Computed values

The neutral K vacancy (V_K) (site 2 of 2) in RbK2LaI6 (R3) (30-atom supercell) was studied in HISS, where its calculated widest gap near the Fermi level equals 4.904 eV, its calculated gap between filled and empty levels equals 0.000 eV, its net spin moment of the cell equals 1 μB and its largest spin moment on one atom equals 0.146 μB.

Ag2S (Cmcm) was studied in HSE06 hybrid DFT (remark: doubtful: it relaxed to a cell whose proportions differ from the given one's by over 8%), where its calculated widest gap near the Fermi level equals 1.863 eV and its calculated gap between filled and empty levels equals 1.863 eV. As measured, Ag2S (monoclinic, P21/c) has a band gap of 1.0 eV.

Within r2SCANh, a neutral F vacancy (site 1 of 6) in Ag3SbF12 (P-1) (32-atom cell) is found to have a calculated widest gap near the Fermi level of 1.369 eV, a calculated gap between filled and empty levels of 1.236 eV, a net spin moment of the cell of 1 μB and a largest spin moment on one atom of 0.591 μB.

orthorhombic Ba2In2O5 was studied in r2SCAN meta-GGA, where its calculated widest gap near the Fermi level equals 1.393 eV and its calculated gap between filled and empty levels equals 1.393 eV. Measurements on Ba2In2O5 (Ima2) find an optical gap of 2.94 eV (at an unstated temperature, by diffuse reflectance spectroscopy, on a polycrystal).

Within r2SCAN meta-GGA, Sc substituting for Ga in wurtzite GaN (P63mc) (1 in 18) is found to have a calculated widest gap near the Fermi level of 2.460 eV and a calculated gap between filled and empty levels of 2.460 eV. When undoped GaN (P63mc) is measured, the band gap is 3.34 eV.

S replacing As (S_As) (site 3 of 4) in In2Al5P3As4 (R3m) (site fraction 1/12) was studied in HSE06 hybrid DFT, where its calculated widest gap near the Fermi level equals 1.698 eV and its calculated gap between filled and empty levels equals 0.000 eV.

Within HSE06+D3, Co replacing In (Co_In) in beta-InSe (site fraction 1/16) is found to have a calculated widest gap near the Fermi level of 0.616 eV, a calculated gap between filled and empty levels of 0.319 eV, a net spin moment of the cell of 2 μB and a largest spin moment on one atom of 2.430 μB. Experimentally, InSe (P63/mmc) has a band gap of 1.34 eV (as the energy of the lowest free exciton, at 17 K, by optical absorption, on a single crystal).

Te replacing I (Te_I) in HfBr2I2 (P-1) (site fraction 1/12) was studied in PBE0 (remark: doubtful), where its calculated widest gap near the Fermi level equals 2.123 eV.